When potassium heptafluoroprotactinate(V) (K2PaF7) (No. 15) is calculated with HSE06, on the structure from r2SCAN, the high-frequency dielectric constant (HSE06) is 2.27.

When AlTa2O6 (No. 14) is calculated with HSE06, on the structure from r2SCANh, the high-frequency dielectric constant (HSE06) is 4.98.

When FeV2O6 (No. 12) is calculated with HSE06, on the structure from r2SCAN+U, the high-frequency dielectric constant (HSE06) is 5.08.

When Bi2Ga4O9 (Pbam) is calculated with HSE06, on the structure from r2SCANh, the high-frequency dielectric constant (HSE06) is 4.06.

When barium dititanate (BaTi2O5) (No. 5) is calculated with HSE06, on the structure from r2SCAN+rVV10, the high-frequency dielectric constant (HSE06) is 4.56.

We ran HSE06, on the structure from B3LYP on indium(III) phosphide (InP) and found that its high-frequency dielectric constant (HSE06) is 9.53. Experiment gives it an electronic permittivity of 9.56.

When AgPbSbS3 (No. 14) is calculated with HSE06, on the structure from r2SCAN+rVV10, the high-frequency dielectric constant (HSE06) is 9.17.

We ran HSE06, on the structure from r2SCAN on potassium perrhenate (KReO4) (No. 88) and found that its high-frequency dielectric constant (HSE06) is 2.59.

When CsSbS2 (No. 14) is calculated with HSE06, on the structure from r2SCAN+rVV10, the high-frequency dielectric constant (HSE06) is 5.08.

When ordered ZnTe0.5S0.5 (No. 8) is calculated with HSE06, on the structure from r2SCAN+rVV10, the high-frequency dielectric constant (HSE06) is 6.37.

We ran HSE06, on the structure from r2SCAN+rVV10 on cesium magnesium iodide (CsMgI3) (No. 194) and found that its high-frequency dielectric constant (HSE06) is 3.47.

We ran HSE06, on the structure from r2SCAN+rVV10 on β-aluminium titanate (No. 63) and found that its high-frequency dielectric constant (HSE06) is 3.61.

We ran HSE06, on the structure from r2SCAN+U on DyCrTeO6 (P-31c) and found that its high-frequency dielectric constant (HSE06) is 3.81.

When thortveitite (scandium disilicate) (No. 12) is calculated with HSE06, on the structure from r2SCAN, the high-frequency dielectric constant (HSE06) is 3.16.

When Sr2CdO2Cl2 (No. 12) is calculated with HSE06, on the structure from HSEsol, the high-frequency dielectric constant (HSE06) is 3.19.

We ran HSE06, on the structure from r2SCAN+U on wolframite-type manganese(II) tungstate and found that its high-frequency dielectric constant (HSE06) is 4.71. As measured, MnWO4 (P2/c) has an electronic permittivity of 6.25 (monoclinic wolframite-type, single crystal, along c, 10 K, polarized infrared reflectivity).

We ran HSE06, on the structure from r2SCAN on M-gadolinium niobate and found that its high-frequency dielectric constant (HSE06) is 4.31.

We ran HSE06, on the structure from r2SCANh on BaZr5O11 (No. 14) and found that its high-frequency dielectric constant (HSE06) is 3.82.

When ordered SnSe0.25S0.75 (No. 2) is calculated with HSE06, on the structure from r2SCAN+rVV10, the high-frequency dielectric constant (HSE06) is 12.60.

We ran HSE06, on the structure from r2SCAN on rooseveltite (bismuth(III) arsenate) and found that its high-frequency dielectric constant (HSE06) is 4.33.

When SnMoO4 (No. 109) is calculated with HSE06, on the structure from HSEsol, the high-frequency dielectric constant (HSE06) is 6.51.

We ran HSE06, on the structure from r2SCANh on LaGeS3 (P21/c) and found that its high-frequency dielectric constant (HSE06) is 5.98.

We ran HSE06, on the structure from r2SCAN+rVV10 on BiScSe3 (No. 11) and found that its high-frequency dielectric constant (HSE06) is 9.61.

When Zn3Ta2O8 (No. 15) is calculated with HSE06, on the structure from r2SCAN, the high-frequency dielectric constant (HSE06) is 3.86.